Calculated properties

SevenNet-0 (machine-learned potential) run on Ca2RuIrSn4 (Amm2), Fe substituting for Ir, 1 in 4 (remark: doubtful: it relaxed to a cell whose proportions differ from the given one's by over 8%) finished: substitutional energy = 1.38 eV
hybrid DFT (HSE06) run on orthorhombic cesium potassium nickel chloride (CsKNiCl₅) (Imm2, #44) (remark: doubtful: the cell and its end members may not have kept one structure) finished: enthalpy of mixing ΔH_mix from the I4mm end members K₂NiCl₅ and Cs₂NiCl₅ = 9.068 meV atom⁻¹
DFT (r2SCAN) run on tetragonal intermetallic VZn₂Ga (P4/mmm, #123) finished: density of states within about 0.4 eV of the Fermi energy = 0.325 states/eV per atom
DFT (LDA) run on LiBaP (P-6m2), neutral Li vacancy, 54-atom cell finished: calculated largest energy gap near the Fermi level = 0.716 eV, calculated electronic gap between occupied and empty levels = 0.000 eV
hybrid DFT (HSE06) run on NiAs-type AlP, magnesium incorporated on the aluminum sublattice (Mg_Al), 1 of 18 replaced finished: density of states within about 0.4 eV of the Fermi energy = 0.181 states/eV per atom
HSE06+D3(BJ) run on trigonal Zr₃S₃Se₂Te (P3m1, #156), antimony incorporated on the zirconium sublattice (Sb_Zr) (next to 6 S), 1 of 12 replaced finished: substitutional energy = 4.75 eV
r2SCAN+SOC run on tetragonal intermetallic YPd₂Sn₂ (P4/nmm, #129), (100)-oriented surface, 4.4 Å thin film (remark: doubtful: it includes the strain energy of another functional's geometry) finished: E_surf = 0.89 J/m^2
optB86b-vdW run on C15 TaCr₂, iridium incorporated on the chromium sublattice (Ir_Cr), 1 of 16 replaced (remark: doubtful: it includes the strain energy of another functional's geometry) finished: substitutional energy = -0.61 eV
PET-OMat-S (machine-learned potential) run on Ta2Co3Cu3 (Cm) (remark: without LO-TO splitting) finished: highest-frequency Γ mode without LO–TO splitting = 246 1/cm
hybrid DFT (HSE06) run on tetragonal UPS (P4/nmm, #129) finished: total magnetic moment per atom = 0.71 μB per atom [experimental value: saturation moment per atom 0.3433 μB (single crystal, 20 K, vibrating-sample magnetometry)]
r2SCAN+rVV10 run on orthorhombic intermetallic Ti₂Pt₃Ni₃ (Pmmm, #47), manganese incorporated on the titanium sublattice (Mn_Ti), 1 of 8 replaced finished: density of states within about 0.4 eV of the Fermi energy = 0.401 states/eV per atom, spin polarisation near the Fermi level = -13.74 %, total spin magnetic moment of the cell = 5.682 μB, max. atomic spin moment m_s = 4.155 μB
vdW-DF-cx+U run on AmO2 (Fm-3m), N substituting for O, 1 in 16 (remark: doubtful) finished: density of states within about 0.4 eV of the Fermi energy = 0.502 states/eV per atom, spin polarisation near the Fermi level = 99.95 %
rev-vdW-DF2 run on trigonal TaW₃S₇Te (P3m1, #156), selenium incorporated on the sulfur sublattice (Se_S) (site 3 of 7), 1 of 28 replaced finished: density of states within about 0.4 eV of the Fermi energy = 0.216 states/eV per atom
vdW-DF-C09 run on tetragonal intermetallic Sc₂Ag₃ (I4/mmm, #139), copper incorporated on the silver sublattice (Cu_Ag) (next to 9 Ag and 5 Sc), 1 of 15 replaced (remark: doubtful: it includes the strain energy of another functional's geometry) finished: substitutional energy = 0.28 eV
DFT (PBEsol) run on tetragonal intermetallic TiPdNiAu (I-4m2, #119) finished: lowest q = 0 optical phonon frequency ν_opt (minus sign if imaginary) = 151.3 1/cm
DFT (r2SCAN) run on hexagonal scandium iridium antimonide (Sc₆IrSb₂) (P-62m, #189) finished: cell parameter a = 7.677 Å, c-axis lattice parameter = 3.941 Å, calculated density = 5.823 g/cm^3, ⟨d_NN⟩ = 2.855 Å, shortest interatomic distance d_min = 2.695 Å
hybrid DFT (HSE06) run on Ba2PdPH (P21/m), (010) surface, 4.4 Å film finished: ionization potential = 3.06 eV
DFT (PBEsol) run on trigonal BaBe₂ZnB₂O₆F₂ (P-3, #147), neutral antisite boron on the beryllium sublattice (B_Be), 42-atom host supercell, chemical potentials taken from the elemental phases finished: formation enthalpy = 4.21 eV
r2SCAN+rVV10 run on rhombohedral MgSnGe₂O₆ (R3, #146), two-dimensional structure, 1L (remark: doubtful) finished: ionization potential = 6.22 eV
PET-OMat-S (machine-learned potential) run on 1T-VSe₂ (P-3m1, #164), germanium incorporated on the selenium sublattice (Ge_Se), 1 of 18 replaced (remark: doubtful: it includes the strain energy of another functional's geometry) finished: substitutional energy = 1.87 eV
DFT (r2SCAN) run on Ti2Ga (Cmcm), (001) surface, 6.8 Å film finished: E_surf = 1.97 J/m^2
hybrid DFT (HSE06) run on rhombohedral intermetallic Ca₂Rh₃Al (R-3m, #166), indium incorporated on the aluminum sublattice (In_Al), 1 of 4 replaced finished: substitutional energy = 0.88 eV
r2SCAN+D3(BJ) run on monoclinic ordered W₀.₂Mo₀.₈Se₂ (Cm, #8), two-dimensional structure, 1L finished: ΔE_f = -0.64 eV atom⁻¹
DFT (PBEsol) run on rhombohedral intermetallic Nb₂V₃Fe (R-3m, #166), molybdenum incorporated on the iron sublattice (Mo_Fe), 1 of 4 replaced finished: substitutional energy = 0.32 eV
r2SCAN+rVV10 run on trigonal manganese telluride (MnTe₂) (P-3m1, #164), two-dimensional structure, 1L finished: energy of cleavage = 0.44 J/m^2
PET-OMAD-S+D3(BJ) (machine-learned potential) run on rhombohedral Cs₄MgAsP (R3m, #160) finished: Hill-averaged shear modulus G_H = 6.04 GPa, Hill Young's modulus E_H = 15.91 GPa, maximum zone-centre phonon frequency ω_max of the modelled cell = 454.4 1/cm, enthalpy of mixing ΔH_mix from the R-3m end members Cs₄MgAs₂ and Cs₄MgP₂ = 0.906 meV atom⁻¹, Poisson's ratio ν_H in the Hill approximation = 0.316, longitudinal wave speed c_L in a polycrystal = 2.464 km s⁻¹
DFT (LDA) run on magnesium nickel silicide (MgNi₂Si₂), film with its surfaces parallel to the (100) planes, slab thickness of about 11 Å, surface indexed in the ordered cell finished: electron work function = 4.79 eV
DFT (LDA) run on hexagonal intermetallic Mg₃Rh₂PdIn₃ (P-62m, #189), neutral antisite palladium on the indium sublattice (Pd_In), 27-atom supercell finished: density of states within about 0.4 eV of the Fermi energy = 0.470 states/eV per atom
r2SCAN+D3(BJ) run on monoclinic AsP₅Te₆ (Cm, #8) finished: enthalpy of mixing ΔH_mix from the P-3m1 end members AsTe and PTe = 2.250 meV atom⁻¹
BEEF-vdW run on orthorhombic intermetallic MnFeAl₁₂ (Amm2, #38), neutral hydrogen in an interstitial position (Hᵢ), 28-atom supercell finished: density of states within about 0.4 eV of the Fermi energy = 0.312 states/eV per atom
DFT (LDA) run on hexagonal lithium niobium oxide (LiNbO₂) (P6₃/mmc, #194), cobalt incorporated on the niobium sublattice (Co_Nb), 25% Co doping (remark: doubtful: the cell isn't fully relaxed) finished: total spin magnetic moment of the cell = 0.000 μB, max. atomic spin moment m_s = 0.000 μB
DFT (r2SCAN) run on trigonal ordered Ba₀.₅Sr₀.₅CuSi (P-3m1, #164), (11-20)-oriented surface, 8.2 Å thin film finished: calculated band gap E_g = 0.00 eV